Ga2Al2N3Sb (space group Pm) / PBEsol / N(E) within ~0.2 eV of EF: 0.103 states/eV per atom
InTeI (space group P21/c) / optB88-vdW / harmonic mean of the directional hole effective masses: 0.623 m_e
KMnCu2F7 (space group C2/m) / PBE+U / magnetic moment per atom: 0.6 Bohr magnetons per atom
Ba2ZrSnO6 (space group P4/mmm) / AM05 / formation energy: -2.9 eV atom⁻¹
InAlO3 (space group R3c), (11-20)-plane biaxial strain: +1%, cell clamped out of plane / PBEsol / elastic strain energy: 2.221 meV/atom / mean biaxial stress (tension positive): 3.894 GPa
CaLuMn2O6 (space group Pmc21) / PBE+U / V/N: 11 Å³/atom
BaSnO2 (space group P4mm) / LDA / V/N: 17 Å³/atom
Sc2GaN3 (space group Immm) / PBE / maximum first-shell Ga–neighbour separation r_max: 2.258 Å
eta-AuSn4 (space group Ccce), (001)-plane biaxial strain: +1%, cell clamped out of plane / PBEsol / N(E) within ~0.2 eV of EF: 0.452 states/eV per atom / elastic strain energy: 1.778 meV/atom / mean biaxial stress (tension positive): 1.377 GPa
MnCoNi2 (space group Pmmm), uniaxial ε_[100] = -2.4%, ε⊥ = 0 / PBEsol / average nearest-neighbor distance ⟨dNN⟩: 2.402 Å / shortest Ni–neighbor distance in the first coordination shell: 2.402 Å / maximum first-shell Ni–neighbour separation r_max: 2.521 Å
AgCdVO4 (space group Pnma), -3.6% axial strain in the [001] direction / PBE / elastic strain energy: 4.576 meV/atom / uniaxial stress (tension positive): -2.757 GPa
Ge-IV / PBEsol / V/N: 21 Å³/atom; vs lab value: Ge (Fd-3m): volume 22.63 Å³/atom (diffraction)
TiNbTa2Si8 (space group C222), biaxial ε∥ = -2.4%, (010) plane / PET-OMat-S (machine-learned potential) / elastic strain energy: 24.54 meV/atom / mean biaxial stress (tension positive): -11.65 GPa
Ca6Y2Cr4O15 (space group C2) / PBE+U / cell length a: 15.90 Å / lattice parameter b: 5.630 Å / lattice parameter c: 8.245 Å / angle between the a and c axes of the conventional cell: 90.00 deg
LaCuOS (space group P4/nmm), biaxial ε∥ = +1%, (110) plane / PET-OMat-S (machine-learned potential) / elastic strain energy: 1.338 meV/atom / mean biaxial stress (tension positive): 1.255 GPa
MnFeCoSn (space group F-43m), -2.25% axial strain in the [110] direction / PBEsol / magnetic moment per atom: 1.0 Bohr magnetons per atom; vs lab value: unstrained MnFeCoSn (F-43m): saturation moment per atom 1.025 μB (5 K, SQUID-VSM magnetometry)